crystal & space group & case & theory & remark & result & experiment \\
\hline
MnI₂ (manganese(II) iodide) & C2/m & -0.8% [010] uniaxial strain & DFT (PBE) & - & magnetic moment 0.00 μB per atom & - \\
Cs2ZrI6 & Fm-3m & - & DFT (PBEsol) & without LO-TO splitting & highest zone-center phonon 180 cm⁻¹ & - \\
AsCoO₃ & R3c & ε_biax = +2% in the (0001) plane & DFT (PBEsol) & - & strain normal to the (0001) plane -1.684 % & - \\
Fe₂Se₄Zn & Fd3̄m & in the ferromagnetic phase & DFT (PBE) & - & formation energy -0.29 eV per atom & - \\
GeO₆PbTi₂ & P4mm & - & WC & - & hole mass (harmonic mean over directions) 0.651 m_e & - \\
IrMoO₈Ru₂ & Pmmm & - & SCAN & doubtful & density of states within about 0.4 eV of the Fermi level 0.376 states/eV per atom; spin polarisation near the Fermi level -7.37 %; largest spin moment on one atom 1.079 μB & - \\
Eu₂STe & P4/mmm & - & DFT (PBE) & - & mean Fermi velocity 1.291 10⁵ m/s; largest spin moment on one atom 6.603 μB & - \\
gray tin (tin) & - & - & GFN1-xTB (tight binding) & - & volume 34.4 Å³ per atom & volume 34.19 Å³/atom (diffraction) \\
CdMgS₂ & R3m & - & DFT (PBE) & - & shear modulus (Hill average) 18.41 GPa; Young's modulus (Hill average) 49.65 GPa; elastic constant C11 85.30 GPa; elastic constant C12 42.33 GPa; elastic constant C13 36.25 GPa & - \\
O₆Pb₂SnTi & I4/m & - & MACE-MPA-0 (machine-learned potential) & - & formation energy -1.99 eV per atom & - \\
CoFeNi & P3m1 & ε_biax = +1.5% in the (0001) plane & DFT (PBE) & - & lattice constant a 2.536 Å; lattice constant c 6.132 Å; density 8.431 g/cm³; mean distance to the nearest neighbour 2.506 Å; shortest distance from Ni to its first shell of neighbours 2.504 Å; longest distance from Ni to its first shell of neighbours 2.536 Å & - \\
BP (boron phosphide) & P6₃/mmc & - & DFT (LDA) & - & density of states within about 0.2 eV of the Fermi level 0.264 states/eV per atom; mean Fermi velocity 10.32 10⁵ m/s & - \\
C₂TaTi & P6₃mc & P = 5 GPa & optB88-vdW & - & calculated band gap 0.00 eV & - \\
Pd2GeSi & P4mm & +2.25% shear strain between [110] and [001] & DFT (r2SCAN) & - & mean distance to the nearest neighbour 2.496 Å; shortest distance from Ge to its first shell of neighbours 2.487 Å; longest distance from Ge to its first shell of neighbours 2.610 Å & - \\
Ga₃InS₂Se₂ & P3m1 & ε_biax = -2.25% in the (0001) plane & PBE+D4 & - & volume 23.1 Å³ per atom & - \\
CsCl-type LiMg & - & - & DFT (PBE) & - & bulk modulus 26 GPa & - \\
OsSeTe & Pmn2₁ & - & DFT (PBEsol) & - & shear modulus (Hill average) 86.82 GPa; Young's modulus (Hill average) 217.2 GPa; Poisson's ratio (Hill average) 0.251; longitudinal speed of sound in a polycrystal 4.934 km/s; transverse speed of sound in a polycrystal 2.845 km/s & - \\
Hf₂O₆PbSn & Amm2 & - & DFT (r2SCAN) & - & calculated band gap 2.71 eV & - \\
Cu₂F₄Fe & P4₁22 & - & PBE+U & - & lattice constant a 6.468 Å; lattice constant c 9.752 Å & - \\
M'-yttrium tantalate & - & ε_biax = +1% in the (100) plane & DFT (PBEsol) & - & lattice constant a 5.072 Å; lattice constant b 5.476 Å; lattice constant c 5.339 Å; density 7.531 g/cm³; mean distance to the nearest neighbour 1.981 Å; shortest distance from O to its first shell of neighbours 1.877 Å & YTaO4 (M' monoclinic, P2/c): density 7.55 g/cm³ (lightly doped phosphor); YTaO4 (P2/c): a = 5.11, c = 5.292 Å (XRD, on the paper's own axes) \\
CGeO₄ & F4̄3m & - & PBEsol+U & - & electron effective mass 0.62 electron masses & - \\
ReSSe & P63mc & at 2 GPa & rev-vdW-DF2 & - & change in volume -3.581 % & - \\
CdSSeZn & Cm & ε_biax = +3% in the (010) plane & DFT (PBE) & doubtful & energy relative to the unstrained cell 12.28 meV/atom & - \\
SrNiC2O6 & R-3m & - & PBE+U & - & magnetic moment 0.00 μB per atom & - \\
LaLuAl2O6 & P4/mmm & at 2.5 GPa & optB88-vdW & - & calculated smallest direct gap 3.676 eV & - \\
Hf2Ta3C5 & C2/m & -3% uniaxial strain along [010] & DFT (PBE) & - & density of states within about 0.2 eV of the Fermi level 0.274 states/eV per atom; uniaxial stress, positive in tension -21.15 GPa & - \\
Pb₂FeTaO₆ (lead iron tantalate) & Fm3̄m & +3% [111] uniaxial strain & vdW-DF-C09 & not the ground state & magnetic moment 0.50 μB per atom & - \\
Na₃VO₄ (sodium orthovanadate) & I4̄2m & (001) plane strained biaxially by +2.4%, remaining dimensions unchanged & DFT (PBEsol) & - & mean distance to the nearest neighbour 1.960 Å; shortest distance from V to its first shell of neighbours 1.727 Å; longest distance from V to its first shell of neighbours 1.727 Å & - \\
Pb₂SSe₅Sn₄ & Cm & -1% [001] uniaxial strain & DFT (r2SCAN) & - & longest distance from S to its first shell of neighbours 3.188 Å; mean transverse strain 0.220 % & - \\
CdMgO₄Zn₂ & P3m1 & P3m1-ordered, unlike-pair fraction 10% & DFT (r2SCAN) & doubtful: it includes the strain energy of another functional's geometry & formation energy -1.81 eV per atom & - \\
Co₂NiRuSi₈ & Cmmm & ε_biax = +2% in the (001) plane & LDA (VWN) & - & density of states within about 0.4 eV of the Fermi level 0.355 states/eV per atom & - \\
InGaAlSb3 & Cm & - & SevenNet-0 (machine-learned potential) & without LO-TO splitting & highest zone-center phonon 282 cm⁻¹ & - \\